Simulation summary

crystal, case, theory, result, experimental value
NiAs-type ScTe, "ε_[0001] = -1.2%, uniaxial", DFT (PBEsol), unit cell dimension a 4.065 angstrom; lattice parameter c 6.856 angstrom; ρ_calc 5.840 g cm⁻³; nearest-neighbor distance averaged over all atoms 2.906 angstrom; shortest Te–neighbor distance in the first coordination shell 2.906 angstrom; d_max from Te to its first coordination shell 2.906 angstrom, "unstrained ScTe (NiAs type, P63/mmc): a = 4.12, c = 6.748 Å; unstrained ScTe (hexagonal, P63/mmc): density = 5.65 g/cm³ (298 K)"
rhombohedral ScCuO₂, under 2.5 GPa, DFT (PBEsol), unit cell dimension a 3.183 angstrom; lattice parameter c 16.95 angstrom; ρ_calc 4.707 g cm⁻³; nearest-neighbor distance averaged over all atoms 1.882 angstrom; shortest Cu–neighbor distance in the first coordination shell 1.810 angstrom; d_max from Cu to its first coordination shell 1.810 angstrom, "ScCuO2 (3-layer polytype, R-3m) at ambient pressure: a = 3.223, c = 17.071 Å (powder X-ray diffraction)"